Relaxed structures from a DFT study of interstitial W in As2Se3 (C2/m)

They can include metastable forms and reference structures, such as a clean host or a free molecule. Learned potentials proposed many of the starting structures, and made any amorphous part.

A periodic cell (As20Se30W, charge +3, net moment 1 μB), relaxed in r2SCAN+rVV10 with forces of up to 0.39 eV/Å left:
51
Lattice="-0.8078 0 9.4708 6.8407 -9.333 0.0162 6.8407 9.333 0.0162" pbc="T T T"
Se 5.019 -1.696 0.148
Se 5.097 5.62 0.247
Se 5.066 -5.612 0.295
Se 11.898 0.029 0.268
Se 4.947 1.915 0.363
As 9.57 -3.599 1.326
As 2.549 -1.989 1.294
As 9.542 0.049 1.297
As 9.577 3.661 1.322
As 2.617 2.119 1.444
Se 7.155 -3.609 2.649
Se 7.094 3.692 2.615
Se 7.105 7.283 2.594
Se 7.119 0.024 2.666
Se 7.087 -7.314 2.869
Se 3.466 -3.784 3.105
Se 10.301 1.898 3.152
Se 3.536 3.769 3.193
Se 10.365 -1.809 3.264
Se 3.46 0.081 3.336
As 8.032 1.886 4.031
As 8.04 5.511 4.013
As 8.122 -5.414 4.118
As 8.107 -1.778 4.059
As 1.189 0.075 4.064
As 5.041 -2.199 5.204
As 5.137 1.94 5.176
As 4.804 -5.722 5.398
As 11.62 -0.044 5.39
As 4.899 5.643 5.418
W 3.2 0.498 5.92
Se 2.764 -2.003 6.087
Se 9.482 -3.691 6.277
Se 9.396 0.012 6.329
Se 9.416 3.746 6.333
Se 1.854 2.256 6.434
Se 5.662 -0.101 6.567
Se 5.895 -3.885 6.731
Se 5.838 7.501 6.746
Se 5.671 -7.522 6.841
Se 5.742 3.728 6.816
As 10.154 1.853 8.14
As 3.416 -3.8 8.178
As 10.235 -1.789 8.173
As 3.36 3.899 8.18
As 3.11 0.129 8.507
Se 7.894 5.628 9.139
Se 7.888 -1.844 9.177
Se 7.815 1.823 9.193
Se 7.822 -5.466 9.307
Se 0.871 0.033 9.316
